Simulation summary

According to r2SCAN, CaBe2Ge2-type SrPt2As2 has a D(EF) of 0.61 per eV per atom.

According to r2SCAN, La2AuSn2 (space group C2/m, No. 12) has a computed band gap in the presence of spin-orbit coupling of 0.00 eV.

According to r2SCAN+rVV10 shifted to the HSE06 gap, Rb4GeTcS6 (space group P1, No. 1) has a computed absorption onset relative to the band gap of 0.05 eV, a threshold energy for direct absorption of 10 per micrometer of 2.57 eV, an absorption coefficient at 589 nm from direct transitions of 3.6 per μm and a photovoltaic efficiency limit of a 0.5 μm film from direct optical transitions of 18.9 %.

At the r2SCAN level, SrMgCu2Zn (space group Imm2, No. 44) shows an unscreened Drude plasma frequency ħω_p of 5.60 eV, a lowest of the three principal unscreened plasma energies of 5.54 eV, a lowest plasmon energy of 10.76 eV, a plasmonic quality factor −ε1/ε2 at 633 nm of 1.4, a percentage of solar radiation absorbed by an opaque slab of 24 % and a visible light transmittance of a 10 nm film of 40 %.

At the r2SCAN level, Rb2CaCeO4 (space group P2/m) shows a b-axis electron effective mass of 11 m_e.

At the r2SCAN+U level, Gd3MoO7 (space group Pnma, No. 62) shows an EFG tensor eigenvalue Vzz for Mo of 7.25 ×10²¹ V/m², an electric field gradient asymmetry η at the molybdenum nucleus of 0.59, an absolute value of eQV_zz/h at the molybdenum nucleus of 3.86 MHz and a highest Mo NQR frequency of 1.09 MHz.

At the r2SCAN+U level, Cu5SnO4(BO3)2 (space group P21/c, No. 14) shows a volume of 10 Å3/atom.

At the r2SCAN level, CrCoB (space group Fmmm) shows a computed E_gap of 0.0 eV.

At the HSE06 level, Ba2Cu3O5 (space group Cmmm, No. 65) shows a largest absolute integrated magnetization in any Cu atomic sphere of 0.66 μ_B.

At the r2SCAN level, Cu4Ga3AlSe8 (space group P1) shows an effective mass of holes at 33° to the ac-plane normal of 0.54 m_e, a hole effective mass at 10° from the a axis of 0.83 m_e and an effective mass of holes at 27° to the ab-plane normal of 0.84 m_e.

According to r2SCAN, In3AlF6 (space group Fm-3m, No. 225) has an energy offset between the first and second valence bands of 1.52 eV.

At the r2SCAN with spin–orbit coupling level, C15H11ClO4 (space group P21) shows a spin splitting of the valence band of 0.00 meV and a spin-orbit-induced spin splitting in the conduction band of 0.00 meV.

At the r2SCAN+rVV10 level, AgCuCdSiTe4 (space group I-4) shows an EFG tensor eigenvalue Vzz for Ag of 0.13 ×10²¹ V/m², an electric field gradient asymmetry η at the silver nucleus of 0.00, an EFG tensor eigenvalue Vzz for Cu of -1.10 ×10²¹ V/m², an electric field gradient asymmetry η at the copper nucleus of 0.00, an absolute value of eQV_zz/h at the copper nucleus of 5.86 MHz and a highest Cu NQR frequency of 2.93 MHz.

At the r2SCAN level, Ba3Sr2Ag2 (space group C2/m, No. 12) shows an elastic constant C44 of 9.4 GPa, an elastic constant C55 of 4.8 GPa, an elastic constant C66 of 9.4 GPa, an elastic constant C15 of 0.7 GPa, an elastic constant C25 of -1.3 GPa and an elastic constant C35 of 1.6 GPa.

According to r2SCAN shifted to the HSE06 gap, KNaSb2O4 (space group C2) has a refractive index extrapolated to infinite wavelength of 1.91, an ε∞ of 3.66, a n at 589 nm of 1.98, a birefringence in the long-wavelength limit of 0.154, a birefringence at 589 nm of 0.171 and a constringence of 17.

According to r2SCAN, Rb2Pt(H2O2)(CN)4 (space group C2/c, No. 15) has a dNN(O–H) of 0.99 angstrom, a dNN(C–N) of 1.16 angstrom, a dNN(Pt–C) of 1.98 angstrom and a dNN(Rb–O) of 2.97 angstrom.

At the r2SCAN level, the 237Np Mössbauer spectrum of K4CaNp3O12 (space group Im-3m) shows a Np Mössbauer isomer shift with respect to NpAl2 of -61 mm/s.

At the r2SCAN level, CaLaSi (space group Pnma, No. 62) shows a fractional change in magnetic moment per fractional change in volume of 0.59 and a B of 48.5 GPa.

According to r2SCAN+rVV10, Na2AgBiBr6 (space group R3, No. 146) has a Br 4p-band center vs. VBM (occupied states) of -2.09 eV.

At the r2SCAN+rVV10 level, Rb2TlBaBr5 (space group Cmc21, No. 36) shows an EFG tensor eigenvalue Vzz for Tl of -13.2 ×10²¹ V/m², an electric field gradient asymmetry η at the thallium nucleus of 0.30, an EFG tensor eigenvalue Vzz for Ba of 4.01 ×10²¹ V/m², an electric field gradient asymmetry η at the barium nucleus of 0.46, an absolute value of eQV_zz/h at the barium nucleus of 22.9 MHz and a highest Ba NQR frequency of 11.9 MHz.

According to r2SCAN, MgHfB4 (space group Immm, No. 71) has a ρ × λ (worst axis) of 16.3 ×10⁻¹⁶ Ω m².

At the r2SCAN level, MgAg3 (space group P63/mmc, No. 194) shows a volume of 17 Å3/atom. In experiments on MgAg3 (Pm-3m), the volume is 17.34 Å³/atom (diffraction).

According to r2SCAN shifted to the HSE06 gap, B1 CrN has a refractive index extrapolated to infinite wavelength of 3.62, an ε∞ of 13.1, a n at 589 nm of 4.79, a threshold energy for direct absorption of 1 per micrometer of 1.91 eV, a computed absorption onset relative to the band gap of 0.44 eV and a threshold energy for direct absorption of 10 per micrometer of 2.11 eV. Experiment gives CrN (Fm-3m) an electronic permittivity of 15 (film, 300 K, far-infrared ellipsometry). Experiment gives CrN (carlsbergite, Fm-3m) a refractive index of 2.439 (film, at 800 nm, spectroscopic ellipsometry).

At the r2SCAN level, TiTaPt2 (space group Cmmm) shows a G-modulus of 114 GPa, a Young modulus of 294 GPa, a Poisson's ratio ν of 0.29, a mass density of 16.3 g cm⁻³, a B of 236 GPa and an AU of 0.99.